orthorhombic GeNi (Pnma), uniaxial strain ∥ [001]: -1.5%, transverse dimensions constant by PET-OMAD-S (machine-learned potential) => energy relative to the unstrained cell 1.710 meV/atom, uniaxial stress, positive in tension -2.796 GPa
Ni6Al5Si (Cmmm) by DFT (PBEsol) => elastic Debye temperature 516.6 K
CdNa2Se4Sn (I-4) by MACE-MPA-0 (machine-learned potential) (remark: doubtful: it relaxed to a cell whose proportions differ from the given one's by over 8%) => elastic Debye temperature 146.5 K
LaS4V (I41/a) by DFT (r2SCAN) => volume 23.8 Å³/atom
HfZr2NbO8 (I4/mmm) by MACE-MPA-0 (machine-learned potential) => volume 11.1 Å³/atom
AuIn9Ni5 (P31m) by PET-OMat-S (machine-learned potential) => formation energy -0.15 eV/atom
MoCr2C (Cmcm), -0.75% uniaxial strain along [100] by PET-OMat-S (machine-learned potential) => volume 10.6 Å³/atom
SeTe5Zr3 (P3m1) by HSE06+D3(BJ) (remark: doubtful: it includes the strain energy of another functional's geometry) => formation energy -1.12 eV/atom
AuS3Ta (Cmcm), P = 16 GPa by DFT (r2SCAN) => calculated band gap 0.00 eV
CdHg2Mg2Te5 (C222) by PET-OMAD-S (machine-learned potential) => formation energy -0.45 eV/atom
cubic double perovskite NbO6Pb2Sc by DFT (r2SCAN) => volume 13.5 Å³/atom
hexagonal Laves phase Mn2Co3Ge (P63/mmc), -1% biaxial strain in the (11-20) plane by DFT (r2SCAN) => density of states within about 0.4 eV of the Fermi level 0.591 states/eV per atom, spin polarisation near the Fermi level -46.09 %, largest spin moment on one atom 3.873 μB, energy relative to the unstrained cell 2.396 meV/atom, mean in-plane stress, positive in tension -2.885 GPa
AsCu3SSe3 (Cm) by DFT (r2SCAN) => density of states within about 0.2 eV of the Fermi level 0.259 states/eV per atom
RbNaPb2P2 (P3m1) by DFT (PBEsol) (remark: doubtful) => mean electronic relative permittivity 11.56, long-wavelength refractive index (mean over directions) 3.401
AlF6NiTl (P312), under biaxial strain of +1.2% in the (0001) plane by mTASK => calculated band gap 3.89 eV
CuO6V2 (P-1), under biaxial strain of -1.6% in the (001) plane by rMS-RPBEl => largest spin moment on one atom 0.646 μB [experiment: unstrained CuO6V2 (triclinic, P-1): ordered moment 0.7 μB (for Cu, 0 K, powder neutron diffraction with NMR extrapolation)]
O9Pb3TaTi2 (P-3m1) by MACE-MPA-0 (machine-learned potential) (remark: without LO-TO splitting) => highest zone-center phonon 682 cm-1
Mo2Ta2W3 (R-3m), under biaxial strain of -1% in the (0001) plane by EAM (force field) => volume 16.2 Å³/atom
AgPRh5 (P4/mmm) by DFT (PBEsol) => calculated band gap 0.00 eV
BiLu2O2 (I4/mmm), P = 8 GPa by DFT (r2SCAN) => volume 17.6 Å³/atom
La4OPb2 (I4/mmm) by LAK (remark: doubtful: it includes the strain energy of another functional's geometry) => formation energy -1.38 eV/atom
Fe6Mn3Ni2Pd (P4/mmm), cell parameters taken from Fe6Pt3PdNi2 by hybrid DFT (HSE06) => density of states within about 0.4 eV of the Fermi level 0.436 states/eV per atom, spin polarisation near the Fermi level -53.13 %, largest spin moment on one atom 3.774 μB
Ge3Hf2Ru2Si (Amm2) by hybrid DFT (HSE06) => calculated band gap 0.00 eV
2H-NiO3Sr by DFT (PBEsol) => electron effective mass 1.22 m_e